Compound & Symmetry & Case & Functional & Remark & Result & measured \\
\hline
Cu4 Pt1 Rh1 & P4/mmm, no. 123 & (110) slab, 7.7 Å film & DFT (r2SCAN) & - & mean distance to the nearest neighbour 2.488 Å; distance between the film's outermost nuclei 5.768 Å; shortest distance between two atoms 2.430 Å & - \\
LaFeAl2O6 & R3 & neutral Fe-on-Al antisite (site 2 of 2), 40-atom cell, from the pure elements & r²SCAN+rVV10 & not the ground state & formation energy 4.46 eV & - \\
La4Si3 & I-43d & neutral Si vacancy, 28-atom cell, La-rich & PET-MAD-S 1.6 (machine-learned potential) & - & formation energy 0.17 eV & - \\
CrB-type HfAl & - & (110) slab, 12.3 Å film & DFT (LDA) & doubtful: it includes the strain energy of another functional's geometry & surface energy 2.32 J/m² & - \\
Au6 Pd1 Sn1 & P-6m2, no. 187 & Pb at the Sn position, 1 in 6 & PET-MAD-S 1.6 (machine-learned potential) & - & substitution energy 0.36 eV & - \\
Mg2 P2 Pd5 & P4/mmm, no. 123 & - & r²SCAN+SOC & - & density of states within about 0.4 eV of the Fermi level 0.228 states/eV per atom & - \\
Ag1 S1 Se1 Y1 & P21, no. 4 & As at the Se position, 1 in 8 & DFT (PBEsol) & doubtful: the moment doesn't fit the electron count, so bands are partly filled on this k-mesh & net spin moment of the cell 0.844 μB; largest spin moment on one atom 0.170 μB & - \\
Al3 Ni2 Rh1 & P4/mmm, no. 123 & Ag at the Ni position, 1 in 8 & TASK & - & density of states within about 0.4 eV of the Fermi level 0.348 states/eV per atom & - \\
O4 Pd1 Pt1 Rb2 & Amm2, no. 38 & - & DFT (PBEsol) & - & density of states within about 0.2 eV of the Fermi level 0.776 states/eV per atom; shear modulus (Hill average) 12.89 GPa; Young's modulus (Hill average) 33.97 GPa; Poisson's ratio (Hill average) 0.318; longitudinal speed of sound in a polycrystal 3.044 km/s; transverse speed of sound in a polycrystal 1.573 km/s & - \\
BeAl2SiN4 & I-42m & Ga substituting for Al, 1 in 16 & LAK & doubtful: it includes the strain energy of another functional's geometry & substitution energy 1.93 eV & - \\
Cd2 Mg1 S1 Te2 & P3m1, no. 156 & (11-20) slab, 11.0 Å film & HSEsol & - & calculated band gap 2.23 eV & - \\
Cu7 Ni3 & C2/m, no. 12 & (110) slab, 10.2 Å film & DFT (r2SCAN) & - & work function 4.65 eV & - \\
As1 K1 & P212121, no. 19 & - & DFT (PBEsol) & - & calculated smallest direct gap 0.706 eV & - \\
Ag6 Sn1 Zn6 & C2/m, no. 12 & neutral Ag vacancy (site 1 of 3), 26-atom cell, from the pure elements & hybrid DFT (HSE06) & doubtful: it includes the strain energy of another functional's geometry & formation energy 0.65 eV & - \\
FeGe2 & I4/mcm & - & AM05 & - & density of states within about 0.4 eV of the Fermi level 0.577 states/eV per atom; spin polarisation near the Fermi level -27.33 %; largest spin moment on one atom 1.311 μB & ordered moment = 1.2 μB (tetragonal Al2Cu type, for Fe) \\
chalcopyrite zinc germanium diphosphide & - & Ir at the Ge position, 1 in 8 & DFT (r2SCAN) & doubtful & net spin moment of the cell 1 μB; largest spin moment on one atom 0.270 μB & - \\
Ba5Au2Ga & I4/mcm & neutral Ba vacancy (8-fold site), 32-atom cell, from the pure elements & DFT (PBEsol) & - & formation energy 1.14 eV & - \\
Ge8 Si3 Sn1 & P3m1, no. 156 & As at the Ge position (site 1 of 8), 1 in 32 & WC & doubtful: it includes the strain energy of another functional's geometry & substitution energy 0.36 eV & - \\
C1 Ge1 Si6 & Amm2, no. 38 & Bi at the Ge position, 1 in 4 & hybrid DFT (HSE06) & doubtful: it includes the strain energy of another functional's geometry & substitution energy 1.84 eV & - \\
Pd5 Zn4 Zr1 & P4/mmm, no. 123 & In at the Zn position (site 2 of 2), 1 in 16 & DFT (r2SCAN) & - & substitution energy 0.36 eV & - \\
Ga6AlAs7 & Imm2 & neutral Ga vacancy (site 3 of 3), 28-atom cell & DFT (r2SCAN) & - & mean outward shift of the defect site's first shell of neighbours -0.171 Å; largest shift of a host atom 0.265 Å & - \\
Sr3Mn2O7 & I4/mmm & neutral O vacancy (site 2 of 3), 48-atom cell & DFT (r2SCAN) & not the ground state & net spin moment of the cell 26 μB; largest spin moment on one atom 3.116 μB & - \\
Zr2Se & P63/mmc & (11-20) surface, 3.5 Å film & DFT (PBEsol) & - & density of states within about 0.2 eV of the Fermi level 1.230 states/eV per atom & - \\
rock-salt YN & Fm-3m & Ru substituting for Y, 25% Ru & PBE0 & - & net spin moment of the cell 1 μB; largest spin moment on one atom 0.607 μB & - \\